## CuHfSc in I4mm, no. 107, (1 1 0) surface, slab thickness = 6.7 Å
HSE results
work function: 3.38 eV

## Mo2TaW, (010) film, approximately 9 Å thick, indexed in the ordered unit cell, with Ru on the outermost Mo sites
HISS+SOC results
density of states within about 0.2 eV of the Fermi level: 0.577 states/eV per atom

## SiSn in Pnnm, (110) surface, 9.8 Å film, hydrogen-capped
mBEEF results
calculated smallest direct gap: 1.617 eV

## S2Zr in R-3m, no. 166, sheet, 5-layer
optB86b-vdW results
hole mass (harmonic mean over directions): 2.102 m_e

## pyrite-type N2Sn, (0 0 1) surface, slab thickness = 7.6 Å
HSE12s results
calculated band gap: 1.02 eV

## Ir3Nb in Pm-3m, no. 221, Sc replacing Nb (ScNb), 1/8 substitution
LAK results
remark: doubtful: it includes the strain energy of another functional's geometry
substitution energy: -0.49 eV

## Al7Hf3Pd2 in C2/m, no. 12, neutral Pd-on-Hf antisite defect (PdHf) (20-fold site), 36-atom supercell
r²SCAN results
density of states within about 0.4 eV of the Fermi level: 0.359 states/eV per atom

## Mo4Ta3Ti in P4/mmm, no. 123, neutral Ta monovacancy (VTa) (site 1 of 3), 32-atom supercell
r²SCAN+SOC results
density of states within about 0.4 eV of the Fermi level: 0.908 states/eV per atom

## TiSnS3Se in Pm
rev-vdW-DF2 results
energy of formation: -0.88 eV per atom

## Ga2Ta3Zr in Fmm2, no. 42, (1 1 0) surface, slab thickness = 8.9 Å
BEEF-vdW results
remark: doubtful: it includes the strain energy of another functional's geometry
surface energy: 2.22 J/m²

## Ag3AsS4 in Pmn21, no. 31, Cr replacing Ag (CrAg) (site 2 of 2), 1/12 substitution
r²SCAN results
mean distance from the doped site to its 4 nearest neighbours: 2.101 Å
change in volume per atom: 1.056 %

## MnSe in R-3m, no. 166, neutral Se monovacancy (VSe) (site 1 of 2), 24-site supercell, μ_Se at the Se-rich limit
WC results
remark: not the ground state; doubtful: it includes the strain energy of another functional's geometry
defect formation energy: 2.82 eV

## AuBaNiP in P4/nmm, no. 129, (1 0 1) surface, slab thickness = 11.0 Å
HSE results
remark: doubtful: this k-mesh is coarse for a metal
work function: 2.95 eV

## C4N2H12Br in P21/c, no. 14
r²SCAN results
mean distance from Br to its 3 nearest neighbours: 2.398 Å

## In5Al3N8 in Pm, neutral In vacancy (site 1 of 4), 32-atom cell
GGA-PBEsol results
remark: doubtful
calculated widest gap near the Fermi level: 0.456 eV

## AgBi2FO3 in P21/m, no. 11, Pb replacing Ag (PbAg), 1/4 substitution
HSE results
calculated widest gap near the Fermi level: 2.294 eV
calculated gap between filled and empty levels: 0.000 eV

## MoN in P3m1, Bi substituting for Mo, 1 in 18
HSE results
substitution energy: 5.05 eV

## La2O3 in R-3c, no. 167
MACE-MPA-0 (machine-learned potential) results
volume: 17.8 Å³ per atom
experimental value: La2O3 (Ia-3): volume 18.62 Å³/atom (diffraction)

## Mo2Nb2Si10Ta in Fmmm, no. 69
MACE-MPA-0 (machine-learned potential) results
energy of formation: -0.47 eV per atom

## GeMn2Rh3 in P-3m1, no. 164, (11-20) surface, slab thickness = 4.2 Å
HSE results
net moment: 1.70 μB per atom

## Zr3TiW2Si4 in Amm2
GGA-PBEsol results
energy of formation: -0.77 eV per atom

## AuGeZn in F-43m, no. 216, (1 1 0) surface, slab thickness = 8.6 Å
HSE results
work function: 4.55 eV

## Ta5W3 in R32
EAM (force field) results
transverse speed of sound in a polycrystal: 2.270 km/s
elastic Debye temperature: 291.9 K

## As8Ge3Hg2Mg2Pb in C2, no. 5
r²SCAN0 results
remark: doubtful: it includes the strain energy of another functional's geometry
energy of mixing from MgHgPb2As4 and MgHgGe2As4 in the I-4 structure: 11.24 meV/atom

## Pt3Rh2 in I4/mmm, no. 139
GGA-PBEsol results
density of states within about 0.4 eV of the Fermi level: 1.562 states/eV per atom

## FO2Ta in Imma, no. 74, neutral Ta monovacancy (VTa), 32-atom supercell
MS-B86bl results
net spin moment of the cell: 3 μB
largest spin moment on one atom: 0.804 μB

## MgSc2Zn in P4mm, no. 99
GGA-PBEsol results
density of states within about 0.4 eV of the Fermi level: 0.984 states/eV per atom

## Au2Ho in I4/mmm, no. 139
r²SCAN results
net moment: 1.21 μB per atom

## Ir2ZnAl in P4/mmm, neutral Ir vacancy, 32-atom cell
HSE results
density of states within about 0.4 eV of the Fermi level: 0.247 states/eV per atom

## PtPd3Sb in C2/m
r²SCAN results
remark: doubtful: this method may have relaxed the cell to another structure than the given one
density of states within about 0.4 eV of the Fermi level: 0.512 states/eV per atom

## KRb3Cd2Cl4Br4 in Amm2
vdW-DF-cx results
remark: doubtful: it includes the strain energy of another functional's geometry
energy of formation: -1.84 eV per atom

## Mo4N5W in P-6m2, no. 187, P replacing N (PN) (site 3 of 3), 1/20 substitution
HSE results
density of states within about 0.4 eV of the Fermi level: 0.409 states/eV per atom